Computed values

crystal	space group	system	functional	remark	result	expt.
DyNi₂Si₂	I4/mmm	-	DFT (r2SCAN)	-	shear elastic modulus 78 GPa; elastic modulus (E) 200 GPa	-
C₃Nb₂Ti₂	C2/m	(101) slab	DFT (r2SCAN)	-	E_surf 2.20 J m⁻²	-
CuGe₄Zr₂	Cmcm	-	r²SCAN+rVV10	-	volume per atom 17.1 Å³/atom	-
AlCu₅Pd₄	P1̄	-	DFT (r2SCAN)	-	volume per atom 13.1 Å³/atom	-
Cu2ZrCl6	P1	-	r²SCAN+D4	-	total magnetic moment per atom 0.00 μ_B/atom	-
Ag₂GeMgSe₄	I4̄	-	DFT (r2SCAN)	-	ε∞ 7.15	-
KMgAs	P4/nmm	-	derived from HSE06, and from the study of doping limits (r²SCAN+rVV10, against HSE06's band edges)	-	Fermi energy range ΔEF between the two doping limits 3.00 eV	-
geikielite (MgTiO3)	R-3	-	DFT (r2SCAN)	-	total magnetic moment per atom 0.00 μ_B/atom	-
stannite-type Cu₂GeHgTe₄	-	-	hybrid DFT (HSE06)	-	computed energy gap 0.35 eV	-
LiNbO₃	Pnma	-	DFT (r2SCAN)	-	shear elastic modulus 69 GPa; elastic modulus (E) 161 GPa	LiNbO3 (R3c): Young's modulus 170 GPa; LiNbO3 (trigonal, R3c): shear modulus 66.2 GPa (single crystal, 293 K, Hill average of single-crystal constants, adiabatic, resonance)
CuS₈Zr₄	P3m1	(0001) slab, slab: large	DFT (r2SCAN)	-	ΔE_H* (r2SCAN) 0.65 eV; r2SCAN Ead(OH) 0.694 eV; difference in adsorption energy (H minus OH) at the r2SCAN level -0.04 eV	-
BiGaO3	Pcca	(010) surface	band alignment (HSE06, as a correction to r²SCAN+rVV10)	about 1.9 eV less on a face of like energy	energy difference EC − E(H⁺/H₂) at pH 7 (HSE06, vacuum scale) 1.83 eV	-
K₂O₄W	C2/m	(112̄) slab	r²SCAN+rVV10	-	E_surf 0.40 J m⁻²	-
BaAl(BO3)F2	P-62c	-	DD-r²SCANH with spin-orbit coupling	-	computed energy gap 10.82 eV	optical gap 7.52 eV (UV absorption edge)
BaO₄SiZn	P6₃	-	hybrid DFT (HSE06)	-	computed lowest direct bandgap 5.49 eV; computed Eg^SOC 5.44 eV; mass per unit volume 4.66 g cm⁻³; energy relative to competing phases 8 meV/atom	-
KCuHfS3	Cmcm	(011) surface	r²SCAN+rVV10	-	E_surf 0.64 J m⁻²	-
MoN₃Y	C2/c	-	DFT (r2SCAN)	-	bulk modulus B0 60 GPa	-
Al₁₆Ba₇O₃₂Sr	P1	-	DFT (r2SCAN)	-	volume per atom 14.7 Å³/atom	-
NNd₃Se₃	Pnma	(001) slab	r²SCAN+rVV10	-	E_surf 0.58 J m⁻²	-
Nb₁₆O₈₀SeV₁₅	Cm	-	DFT (r2SCAN)	-	mass per unit volume 3.25 g cm⁻³; energy relative to competing phases 10 meV/atom; atomization energy per atom 6.24 eV per atom; DOS at EF 0.10 per eV per atom	-
GaS	R3̄m	-	hybrid DFT (HSE06)	-	computed lowest direct bandgap 2.40 eV; computed Eg^SOC 2.37 eV	GaS (3-layer polytype, R-3m): band gap 2.55 eV (film, room-temperature photoluminescence)
La2I3Cl3	P-6	-	r²SCAN+rVV10	-	volume per atom 31.7 Å³/atom	-
Co₃Fe₂Mn	P4/mmm	-	DFT (r2SCAN)	-	elongation of the Wulff shape 1; flatness of the equilibrium crystal habit 1.1; dominant facet family's share of the equilibrium crystal shape (ECS) area 22 %; mean surface energy of the equilibrium morphology 2.71 J m⁻²; E_form (5 nm NP) 0.017 eV per atom; Wulff shape sphericity Ψ 0.96	-
Pd3Au13	C2/m	(11-5) surface	DFT (r2SCAN)	-	E_surf 1.01 J m⁻²	-
Al₁₅O₄₈PdY₁₆	P1̄	-	r²SCAN0	-	volume per atom 10.1 Å³/atom	-
BaLi₉Pd₃	C2/m	(001) slab	RPBE	-	DFT (RPBE) adsorption energy for H* -0.46 eV	-
Sc3AsTe2	C2/m	(10-1) surface	r²SCAN+rVV10	-	workfunction 3.46 eV	-
AsCo₂Sn	P2₁/c	-	r²SCAN+rVV10	-	ΔEf -0.11 eV per atom	-
ordered Mg₀.₆Hg₀.₄Se	C2	V_{Se}[0] defect, at the Se-rich extreme	r²SCAN+rVV10	-	ΔEf 2.36 eV	-
CaCu₃Mn₃O₁₂Ru	R3̄	-	DFT (r2SCAN)	-	volume per atom 9.5 Å³/atom	-
Na2Ir2O7	Imma	-	DFT (r2SCAN)	-	mass per unit volume 6.76 g cm⁻³; energy relative to competing phases 12 meV/atom; atomization energy per atom 4.37 eV per atom; DOS at EF 0.28 per eV per atom	-
IrSiTa	Pnma	-	DFT (r2SCAN)	-	mass per unit volume 15.15 g cm⁻³; energy relative to competing phases -172 meV/atom; atomization energy per atom 7.43 eV per atom; DOS at EF 0.17 per eV per atom	-